Computed values

HSE06+D3 predicts that C$_{8}$H$_{18}$As$_{2}$O$_{4}$ [C2/m] (under 2 GPa pressure) has a lattice constant a of 12.68 Å, a lattice constant b of 6.586 Å, a c-axis length of 7.621 Å, a density ρ of 1.827 g/cc, a mean nearest-neighbour distance of 1.145 Å and a d$_{min}$(As–first shell) of 1.508 Å.
r2SCAN predicts that Y$_{3}$InN$_{2}$ [P6$_{3}$/mmc] has a lattice constant a of 3.504 Å, a c-axis length of 21.38 Å, a density ρ of 5.983 g/cc, a mean nearest-neighbour distance of 2.559 Å, a d$_{min}$(N–first shell) of 2.387 Å and a longest N bond length in the first coordination shell of 2.492 Å.
r2SCAN gives SrPdTe [I4$_{1}$md] a lattice constant a of 4.487 Å, a c-axis length of 16.25 Å, a density ρ of 6.529 g/cc and a mean nearest-neighbour distance of 2.906 Å.
r2SCAN predicts that LiCuAg$_{3}$Zn$_{4}$ [Imm2] ((010)-plane biaxial strain: +1.5%) has a lattice constant a of 4.017 Å, a lattice constant b of 8.036 Å, a c-axis length of 8.339 Å, a density ρ of 8.089 g/cc, a mean nearest-neighbour distance of 2.611 Å and a d$_{min}$(Li–first shell) of 2.603 Å.
PBEsol gives Ag$_{2}$Al$_{2}$GeO$_{6}$ [C2/m] a lattice constant a of 4.954 Å, a lattice constant b of 8.531 Å, a c-axis length of 6.202 Å, a density ρ of 5.902 g/cc, a mean nearest-neighbour distance of 2.005 Å and a lattice angle β of the conventional cell of 109.8 deg.
r2SCAN predicts that Hf$_{4}$TiW [Amm2] has a lattice constant a of 3.350 Å, a lattice constant b of 4.834 Å, a c-axis length of 15.10 Å, a density ρ of 12.84 g/cc and a mean nearest-neighbour distance of 2.860 Å.
r2SCAN predicts that ordered AgCd$_{0.5}$Zn$_{1.5}$GaS$_{4}$ [P1] (uniaxial [010] strain of -3%) has a lattice constant a of 6.453 Å, a lattice constant b of 6.481 Å, a c-axis length of 8.028 Å, a density ρ of 4.552 g/cc, a mean nearest-neighbour distance of 2.328 Å and a d$_{min}$(Cd–first shell) of 2.512 Å.
r2SCAN predicts that HfPd$_{2}$Al [P6$_{3}$/mmc] has a lattice constant a of 4.262 Å, a c-axis length of 8.529 Å, a density ρ of 10.36 g/cc and a mean nearest-neighbour distance of 2.633 Å.
r2SCAN gives ordered Mg$_{0.25}$Cd$_{0.25}$Hg$_{0.5}$Se [P$\bar{1}$] ((010)-plane biaxial strain: +2.4%) a lattice constant a of 4.734 Å, a lattice constant b of 6.939 Å, a c-axis length of 13.77 Å, a density ρ of 6.404 g/cc, a mean nearest-neighbour distance of 2.530 Å and a d$_{min}$(Hg–first shell) of 2.494 Å.
r²SCAN+D3(BJ) predicts that C$_{6}$H$_{8}$Cl$_{6}$Cu$_{2}$N$_{4}$ [P$\bar{1}$] ((001)-plane biaxial strain: -0.8%) (remark: not the ground state) has a lattice constant a of 3.779 Å, a lattice constant b of 9.074 Å, a c-axis length of 10.74 Å, a density ρ of 2.411 g/cc, a mean nearest-neighbour distance of 1.430 Å and a d$_{min}$(Cl–first shell) of 2.062 Å. As measured, C6H8Cl6Cu2N4 (P-1) has a = 3.878, b = 9.271, c = 10.716 Å (single crystal, 293 K, single-crystal X-ray diffraction, on the paper's own axes).
r2SCAN gives TiMo$_{2}$Si$_{3}$Ge$_{3}$ [C2] (uniaxial [010] strain of -1.2%) a lattice constant a of 4.795 Å, a lattice constant b of 8.138 Å, a c-axis length of 6.576 Å, a density ρ of 7.013 g/cc, a mean nearest-neighbour distance of 2.566 Å and a d$_{min}$(Si–first shell) of 2.556 Å.
r2SCAN gives Sc6RuTe2 [P-62m] (-0.75% uniaxial strain along [1-100]) a lattice constant a of 7.724 Å, a c-axis length of 3.844 Å, a density ρ of 5.182 g/cc, a mean nearest-neighbour distance of 2.828 Å, a d$_{min}$(Sc–first shell) of 2.578 Å and a longest Sc bond length in the first coordination shell of 3.503 Å. As measured, unstrained Sc6RuTe2 (P-62m) has a = 7.719 Å (polycrystal, 295 K, powder X-ray diffraction).
r2SCAN gives CrB-type ZrSi a lattice constant a of 3.774 Å, a lattice constant b of 9.945 Å, a c-axis length of 3.756 Å, a density ρ of 5.622 g/cc and a mean nearest-neighbour distance of 2.591 Å. Experiment gives it a = 3.764, b = 9.917, c = 3.748 Å (diffraction, on the paper's own axes). Experiment gives ZrSi (phase not stated) a density of 5.5 g/cm³.
r2SCAN predicts that Nb$_{3}$Ru [Pm$\bar{3}$n] (uniaxial [111] strain of +0.5%) has a lattice constant a of 5.144 Å, a density ρ of 9.270 g/cc, a mean nearest-neighbour distance of 2.646 Å, a d$_{min}$(Nb–first shell) of 2.572 Å, a longest Nb bond length in the first coordination shell of 3.160 Å and an avg. transverse strain ε$_{T}$ of -0.187 %.
r2SCAN gives ordered Sc$_{0.2}$Al$_{0.8}$N [Immm] a lattice constant a of 2.912 Å, a lattice constant b of 4.200 Å, a c-axis length of 14.61 Å, a density ρ of 4.144 g/cc, a mean nearest-neighbour distance of 2.023 Å and a d$_{min}$(Al–first shell) of 1.988 Å.
HSE06 gives ordered Rb$_{1.5}$Na$_{0.5}$AuBi [Pm] a lattice constant a of 6.524 Å, a lattice constant b of 6.775 Å, a c-axis length of 7.051 Å, a density ρ of 6.097 g/cc, a mean nearest-neighbour distance of 3.172 Å and a lattice angle β of the conventional cell of 107.5 deg.
HSE06 predicts that Tl$_{3}$WO$_{3}$F$_{3}$ [R3] (under 8 GPa pressure) has a lattice constant a of 6.388 Å, a c-axis length of 13.80 Å, a density ρ of 9.216 g/cc, a mean nearest-neighbour distance of 2.121 Å, a d$_{min}$(Tl–first shell) of 2.619 Å and a longest Tl bond length in the first coordination shell of 2.983 Å.
HSE06 predicts that ZnP$_{2}$ [Pna2$_{1}$] (under 10 GPa pressure) has a lattice constant a of 8.995 Å, a lattice constant b of 4.951 Å, a c-axis length of 4.828 Å, a density ρ of 3.933 g/cc, a mean nearest-neighbour distance of 2.171 Å and a d$_{min}$(P–first shell) of 2.122 Å. When ZnP2 (β, monoclinic, P21/c) at ambient pressure is measured, the density is 3.55 g/cm³.
r2SCAN gives CuAl2-type AgIn$_{2}$ (uniaxial [001] strain of -1.5%) (remark: doubtful: the k-mesh, or the interpolation on it, may be too coarse) a lattice constant a of 6.891 Å, a c-axis length of 5.649 Å and a d$_{min}$(Ag–first shell) of 2.825 Å. When unstrained AgIn2 (tetragonal, I4/mcm) is measured, a = 6.869, c = 5.604 Å.
PBEsol gives BiSbSTe$_{2}$ [Imm2] a lattice constant a of 4.140 Å, a lattice constant b of 6.162 Å, a c-axis length of 22.58 Å, a density ρ of 7.128 g/cc and a mean nearest-neighbour distance of 2.927 Å.
HSE06 predicts that a two-dimensional crystal of ordered W$_{0.5}$Mo$_{0.5}$S$_{1.5}$Se$_{0.5}$ (-2% in-plane uniaxial strain perpendicular to the shortest lattice vector) has a lattice constant a of 3.201 Å, a lattice constant b of 5.406 Å, a mean nearest-neighbour distance of 2.396 Å, a thickness t measured between outermost atomic centres of 3.272 Å, a d$_{min}$(W–first shell) of 2.374 Å and a longest W bond length in the first coordination shell of 2.501 Å.
HSE06 gives orthorhombic CaZrO3 [Pnma] a lattice constant a of 5.764 Å, a lattice constant b of 8.012 Å, a c-axis length of 5.583 Å, a density ρ of 4.619 g/cc, a mean nearest-neighbour distance of 2.142 Å and a d$_{min}$(O–first shell) of 2.091 Å. Experiment gives it a = 5.761, b = 8.021, c = 5.594 Å (on the paper's own axes) and a density of 4.621 g/cm³ (perovskite type, X-ray cell volume).
r²SCAN+D3(BJ) gives C$_{7}$H$_{7}$ClO$_{4}$ [P$\bar{1}$] (under 0.5 GPa pressure) a lattice constant a of 3.610 Å, a lattice constant b of 8.051 Å, a c-axis length of 12.84 Å, a density ρ of 1.732 g/cc, a mean nearest-neighbour distance of 1.147 Å and a d$_{min}$(H–first shell) of 0.973 Å. As measured, C7H7ClO4 (P-1) has a = 3.729, b = 8.243, c = 13.056 Å (single crystal, 120 K, single-crystal diffraction, on the paper's own axes).
r2SCAN predicts that BaScAgSe$_{3}$ [P2$_{1}$/m] ((001)-plane biaxial strain: -1.6%) has a lattice constant a of 8.207 Å, a lattice constant b of 4.088 Å, a c-axis length of 9.645 Å, a density ρ of 5.675 g/cc, a mean nearest-neighbour distance of 2.758 Å and a d$_{min}$(Ba–first shell) of 3.226 Å.
r2SCAN predicts that V$_{5}$Se$_{4}$ [I4/m] has a lattice constant a of 9.275 Å, a c-axis length of 3.339 Å, a density ρ of 6.598 g/cc, a mean nearest-neighbour distance of 2.484 Å, a d$_{min}$(V–first shell) of 2.465 Å and a longest V bond length in the first coordination shell of 2.669 Å.
HSE06 gives Ag2MgSiO4 [I-4] a lattice constant a of 4.971 Å, a c-axis length of 8.463 Å, a density ρ of 5.274 g/cc, a mean nearest-neighbour distance of 1.866 Å, a d$_{min}$(Mg–first shell) of 1.947 Å and a longest Mg bond length in the first coordination shell of 1.947 Å.
r2SCAN predicts that MnSeO$_{4}$ [Cmcm] ((001)-plane biaxial strain: -0.75%) has a lattice constant a of 5.532 Å, a lattice constant b of 8.289 Å, a c-axis length of 6.832 Å, a density ρ of 4.196 g/cc, a mean nearest-neighbour distance of 1.726 Å and a d$_{min}$(O–first shell) of 1.638 Å. Experimentally, unstrained MnSeO4 (α, NiSO4 type, Cmcm) has a density of 4.175 g/cm³ (X-ray density).
r2SCAN predicts that Ba$_{2}$CaTaO$_{6}$ [C2/m] ((001)-plane biaxial strain: +1%) has a lattice constant a of 10.52 Å, a lattice constant b of 6.064 Å, a c-axis length of 6.037 Å, a density ρ of 6.297 g/cc, a mean nearest-neighbour distance of 2.174 Å and a d$_{min}$(Ta–first shell) of 1.992 Å.
PBEsol gives Co8Al [I4/mmm] (no spin) a lattice constant a of 7.304 Å, a c-axis length of 3.443 Å, a density ρ of 9.014 g/cc and a mean nearest-neighbour distance of 2.378 Å.
r2SCAN predicts that CrCo$_{3}$S$_{4}$ [P$\bar{4}$3m] has a lattice constant a of 5.083 Å, a density ρ of 4.515 g/cc, a mean nearest-neighbour distance of 2.164 Å, a d$_{min}$(Co–first shell) of 2.185 Å and a longest Co bond length in the first coordination shell of 2.185 Å.
HSE06 predicts that CsBrF$_{6}$ [R$\bar{3}$m] has a lattice constant a of 5.861 Å, a c-axis length of 16.04 Å, a density ρ of 3.412 g/cc, a mean nearest-neighbour distance of 2.048 Å, a d$_{min}$(Cs–first shell) of 3.340 Å and a longest Cs bond length in the first coordination shell of 3.340 Å.
r2SCAN predicts that Mg3P2O8 [Cmce] (+2% biaxial strain in the (001) plane) has a lattice constant a of 6.002 Å, a lattice constant b of 11.12 Å, a c-axis length of 7.810 Å, a density ρ of 3.349 g/cc, a mean nearest-neighbour distance of 1.652 Å and a d$_{min}$(P–first shell) of 1.538 Å. In experiments on unstrained Mg3P2O8 (monoclinic, P21/c), the density is 2.74 g/cm³.